Computed values

TaCo2Ni [I-4m2, tetragonal], +3% shear deformation between [100] and [001]
functional: HSE06
mean density of states in a window of roughly ±0.2 eV centred on EF: 0.329 states/eV per atom
DOS spin polarization near EF: -16.69 %
maximum site-projected spin moment: 2.011 μB
energy difference ΔE with respect to the unstrained lattice: 4.658 meV atom⁻¹
shear stress σs: 3.936 GPa

Co2Ga2Se5 [P-3m1]
functional: v2-sregTM
remark: doubtful
mean density of states in a window of roughly ±0.2 eV centred on EF: 0.242 states/eV per atom

SmIr3B [Pm-3m, cubic]
functional: WC
mean density of states in a window of roughly ±0.2 eV centred on EF: 1.779 states/eV per atom
DOS spin polarization near EF: 71.14 %
maximum site-projected spin moment: 5.226 μB

RhMn3Ag2 [Amm2, orthorhombic]
functional: PBEsol
remark: not the ground state
mean density of states in a window of roughly ±0.2 eV centred on EF: 0.748 states/eV per atom
DOS spin polarization near EF: -42.14 %
maximum site-projected spin moment: 3.776 μB

AgIn5 [Cmmm, orthorhombic]
functional: r2SCAN
mean density of states in a window of roughly ±0.2 eV centred on EF: 0.407 states/eV per atom

VCrMnGe [F-43m, cubic]
functional: WC
remark: doubtful
mean density of states in a window of roughly ±0.2 eV centred on EF: 0.838 states/eV per atom
average electron speed at the Fermi level: 2.017 10⁵ m/s
mL (most magnetic element): 0.013 μB

La3Pt3InGaSn [Pm, monoclinic]
functional: r2SCAN+SOC
mean density of states in a window of roughly ±0.2 eV centred on EF: 0.566 states/eV per atom

CrP2Se6 [R3, rhombohedral], +3% biaxial strain parallel to (0001)
functional: LDA
mean density of states in a window of roughly ±0.2 eV centred on EF: 0.525 states/eV per atom
DOS spin polarization near EF: 89.53 %
maximum site-projected spin moment: 2.481 μB

CoNi3Sn2 [P-3m1, trigonal], -3.6% biaxial strain parallel to (0001)
functional: PBEsol
mean density of states in a window of roughly ±0.2 eV centred on EF: 0.641 states/eV per atom
energy difference ΔE with respect to the unstrained lattice: 47.13 meV atom⁻¹
half-trace of the in-plane stress tensor (compression negative): -15.84 GPa

CuO [P4_2/mmc, tetragonal]
functional: r2SCAN+rVV10
mean density of states in a window of roughly ±0.2 eV centred on EF: 0.538 states/eV per atom
average electron speed at the Fermi level: 3.078 10⁵ m/s

Pb2In2S3Po2 [P-3m1, trigonal], +1.6% biaxial strain parallel to (0001)
functional: optB88-vdW
mean density of states in a window of roughly ±0.2 eV centred on EF: 0.077 states/eV per atom

Hf2TaSe6 [R-3], +1.6% biaxial strain in the (0001) plane, other dimensions held
functional: r2SCAN+D3(BJ)
mean density of states in a window of roughly ±0.2 eV centred on EF: 0.452 states/eV per atom
energy difference ΔE with respect to the unstrained lattice: 5.779 meV atom⁻¹
half-trace of the in-plane stress tensor (compression negative): 2.394 GPa

ordered Ni2CuIn0.5Ga0.5 [I4/mmm, tetragonal], with the lattice vectors of Pt4Cu2InGa
functional: PBEsol
mean density of states in a window of roughly ±0.2 eV centred on EF: 0.420 states/eV per atom
maximum site-projected spin moment: 0.000 μB

Mo2CrTaN4 [P-3m1, trigonal], with the lattice vectors of Mo2CrRuN4
functional: TM
mean density of states in a window of roughly ±0.2 eV centred on EF: 0.452 states/eV per atom

ordered Y2Co2In0.5Ga0.5 [C2, monoclinic], spin-unpolarized
functional: LDA
mean density of states in a window of roughly ±0.2 eV centred on EF: 0.871 states/eV per atom
energy relative to the ferromagnetically initialized state: 0.00 meV per Co atom

TiTaW3 [Fmm2, orthorhombic]
functional: mBEEF
mean density of states in a window of roughly ±0.2 eV centred on EF: 0.840 states/eV per atom

MgTaCo2 [Fm-3m, cubic], with the lattice vectors of MgZrCo2
functional: MS1
mean density of states in a window of roughly ±0.2 eV centred on EF: 0.630 states/eV per atom
average electron speed at the Fermi level: 3.331 10⁵ m/s
DOS spin polarization near EF: 7.05 %
maximum site-projected spin moment: 0.967 μB

MnAl [Pm-3m, cubic]
functional: LDA
mean density of states in a window of roughly ±0.2 eV centred on EF: 1.116 states/eV per atom
average electron speed at the Fermi level: 2.673 10⁵ m/s
DOS spin polarization near EF: -82.17 %
maximum site-projected spin moment: 1.722 μB
expt.: MnAl (τ, P4/mmm): ordered moment 1.94 μB (for Mn)

CaZnGe [P63/mmc]
functional: WC
mean density of states in a window of roughly ±0.2 eV centred on EF: 0.210 states/eV per atom
GH: 46.03 GPa
polycrystalline Young's modulus (Hill): 110.2 GPa
single-crystal elastic constant C11: 159.8 GPa
single-crystal elastic constant C12: 39.39 GPa
single-crystal elastic constant C13: 34.48 GPa

Rh5Cu2 [Immm, orthorhombic], +2.4% uniaxial deformation along [001]
functional: HSE12s
mean density of states in a window of roughly ±0.2 eV centred on EF: 0.710 states/eV per atom
energy difference ΔE with respect to the unstrained lattice: 5.280 meV atom⁻¹
uniaxial stress σ (positive in tension): 5.227 GPa

Sn6Si3C [R3m]
functional: r2SCAN
mean density of states in a window of roughly ±0.2 eV centred on EF: 0.123 states/eV per atom

SnGeSe3 [P-31m, trigonal]
functional: rev-vdW-DF2
mean density of states in a window of roughly ±0.2 eV centred on EF: 0.422 states/eV per atom

Au2In2C3 [R3m]
functional: AM05
remark: doubtful: the average over energy may be far from the value at the Fermi level itself, and can even change the other way
mean density of states in a window of roughly ±0.2 eV centred on EF: 0.374 states/eV per atom

ZrPt6Cu [P4/mmm, tetragonal], pressurized to 16 GPa
functional: optPBE-vdW
mean density of states in a window of roughly ±0.2 eV centred on EF: 0.804 states/eV per atom

C40 TaSi2 [P6422]
functional: v2-sregTM
mean density of states in a window of roughly ±0.2 eV centred on EF: 0.348 states/eV per atom

CoAu3In4 [P-3m1]
functional: PBEsol
mean density of states in a window of roughly ±0.2 eV centred on EF: 0.536 states/eV per atom

1T-Nb2CS2 [P-3m1, trigonal], pressurized to 0.5 GPa
functional: BEEF-vdW
mean density of states in a window of roughly ±0.2 eV centred on EF: 0.307 states/eV per atom

hexagonal Mn3Sn, pressurized to 2 GPa
functional: EV93
mean density of states in a window of roughly ±0.2 eV centred on EF: 0.758 states/eV per atom
DOS spin polarization near EF: -20.06 %
maximum site-projected spin moment: 3.301 μB
expt.: Mn3Sn (P63/mmc) at ambient pressure: ordered moment 2.54 μB (single crystal, for Mn, single-crystal neutron diffraction at 300 K)

Al5Pt4Mn [P4/mmm, tetragonal]
functional: BEEF-vdW
mean density of states in a window of roughly ±0.2 eV centred on EF: 0.477 states/eV per atom
DOS spin polarization near EF: -8.12 %
maximum site-projected spin moment: 2.109 μB

ordered TiIn0.5Al0.5 [P4/mmm, tetragonal]
functional: r2SCAN+SOC
mean density of states in a window of roughly ±0.2 eV centred on EF: 0.745 states/eV per atom
average electron speed at the Fermi level: 3.388 10⁵ m/s

SiP [P6_3mc, hexagonal]
functional: r2SCAN+rVV10
mean density of states in a window of roughly ±0.2 eV centred on EF: 0.276 states/eV per atom
average electron speed at the Fermi level: 8.070 10⁵ m/s

Sc2PtGa [P4/mmm, tetragonal]
functional: MS-B86bl
mean density of states in a window of roughly ±0.2 eV centred on EF: 0.418 states/eV per atom
average electron speed at the Fermi level: 5.463 10⁵ m/s